Calculated properties

VIr3 (Pm-3m)
functional: r2SCAN meta-GGA
remark: without LO-TO splitting
maximum zone-center phonon frequency (no LO-TO splitting): 183 cm^-1

NiCoS₂ (P4̄m2, No. 115), +1.5% axial strain in the [100] direction
functional: mBEEF
total magnetic moment per atom: 0.1 Bohr magnetons per atom

Sr3Ga2O6 (I4/mmm)
functional: r2SCAN meta-GGA
atomic volume: 14 Å^3/atom

YLuAl₂O₆ (R3̄, No. 148), cell parameters taken from YScAl₂O₆
functional: DD-RSH-CAM
computed bandgap: 8.4 eV

CaLaNi (I4mm)
functional: r2SCAN meta-GGA
cell length a: 3.524 Å
cell parameter along the c axis: 13.43 Å
density ρ: 4.733 g/cc
average distance from each atom to its closest neighbor: 2.967 Å

InAlGa₂Sb₄ (Amm2, No. 38)
functional: r²SCAN+D4
harmonic average of the effective mass of holes over crystal directions: 0.087 m_0

Ra₂SeF₂ (I4/mmm, No. 139)
functional: MS-PBEl
atomic volume: 27 Å^3/atom

MgSbAs (Pna2₁, No. 33)
functional: GGA-PBEsol
harmonic average of the effective mass of holes over crystal directions: 0.448 m_0
Hill-averaged shear modulus GH: 13.53 GPa
isotropic Young's modulus in the Voigt–Reuss–Hill (VRH) scheme: 36.30 GPa
maximum zone-centre vibrational frequency of the computational cell: 301.4 cm^-1
mixing energy relative to MgSb₂ and MgAs₂ in the Pna21 structure: 7.078 meV/atom
VRH Poisson's ratio: 0.342

SrCaPt₃Cu (R3m, No. 160)
functional: r2SCAN meta-GGA
density ρ: 11.46 g/cc
average distance from each atom to its closest neighbor: 2.794 Å
average distance from Ca to its 16 nearest neighbors: 3.214 Å
average distance from Sr to its 16 nearest neighbors: 3.215 Å

Ag2MgI4 (P-42m)
functional: GGA-PBEsol
bulk modulus B0: 16 GPa

Rb₂Cu₂SeTe (P6̄m2, No. 187)
functional: r2SCAN meta-GGA
remark: without LO-TO splitting
maximum zone-center phonon frequency (no LO-TO splitting): 204 cm^-1

2H-silver gallium oxide (P6₃/mmc, No. 194)
functional: HSE06+BSE
refractive index at 589 nm including excitonic effects: 2.500

L12 VRh₃
functional: HSE06 hybrid DFT
DOS near EF (about ±0.4 eV): 0.422 states/eV per atom
maximum zone-centre vibrational frequency of the computational cell: 297.9 cm^-1

VRh₂Pt (Ama2, No. 40)
functional: GGA-PBEsol
Debye temperature ΘD from the average sound velocity: 431.1 K

ordered BaS₀.₂₅Se₀.₇₅ (Pmmm, No. 47)
functional: r2SCAN meta-GGA
cell length a: 4.658 Å
lattice parameter b: 6.597 Å
cell parameter along the c axis: 9.325 Å
density ρ: 4.742 g/cc
average distance from each atom to its closest neighbor: 3.275 Å
average distance from Ba to its 6 nearest neighbors: 3.297 Å

AuAsO4 (C2/c)
functional: MS2
computed bandgap: 2.4 eV

ordered Cd₀.₂₅Zn₀.₇₅S (Amm2, No. 38)
functional: Stillinger-Weber (force field)
atomic volume: 21 Å^3/atom

lanthanum sulfide (P3̄m1, No. 164)
functional: DFT-LDA
computed bandgap: 2.1 eV
observed: La2S3 (phase not stated): band gap = 2.77 eV

HgPbCl₆ (R3̄, No. 148)
functional: PET-MAD-S 1.6+D3(BJ) (machine-learned potential)
bulk modulus B0: 29 GPa

B₄P₂AsSb (R3m, No. 160), P = 12 GPa
functional: GGA-PBEsol
atomic volume: 13 Å^3/atom

Ca₂PdPtH₈ (C2/m, No. 12)
functional: AM05
atomic volume: 10 Å^3/atom

zinc germanium nitride (P6₃/mmc, No. 194)
functional: GGA-PBEsol
atomic volume: 13 Å^3/atom
observed: ZnGeN2 (Pna21): volume = 11.40 Å³/atom (diffraction)

SrThBr₆ (R3̄, No. 148), (0001) in-plane biaxial strain of +2%
functional: HSE06 hybrid DFT
computed min. direct gap: 5.561 eV

Y₂ZrAl₆ (P6/mmm, No. 191)
functional: PBEsol+SOC
remark: doubtful: it includes the strain energy of another functional's geometry
enthalpy of formation: -0.5 eV per atom

GaB2P2Sb (P3m1), at 5 GPa
functional: r²SCANh
computed bandgap: 0.8 eV

barium aluminate (Ama2, No. 40), (001) in-plane biaxial strain of -1%
functional: GGA-PBEsol
lowest optical phonon frequency at Γ (imaginary shown as negative): 41.40 cm^-1
mean electronic dielectric constant ε∞: 3.095
long-wavelength refractive index n∞ averaged over polarisation directions: 1.759
observed: unstrained BaAl2O4 (P63): refractive index = 1.683 (at 589 nm)

PNO (P3₂, No. 145)
functional: PBEsol+D3
computed min. direct gap: 5.660 eV

B₄N₂AsP (Pm, No. 6)
functional: HSEsol
atomic volume: 9 Å^3/atom

NaLiCdO₂ (P3m1, No. 156), +3% biaxial strain in (112̄0), no Poisson relaxation
functional: GGA-PBEsol
remark: doubtful
low-frequency dielectric constant: 13

SbAlPAs (P4̄m2, No. 115)
functional: r2SCAN meta-GGA
enthalpy of formation: 0.0 eV per atom

Sr₃SeTe₂ (P3̄m1, No. 164)
functional: MACE-MPA-0 (machine-learned potential)
enthalpy of formation: -1.9 eV per atom

BaAu₂HfSe₃S (P1, No. 1)
functional: AM05
remark: doubtful: it includes the strain energy of another functional's geometry
enthalpy of formation: -1.0 eV per atom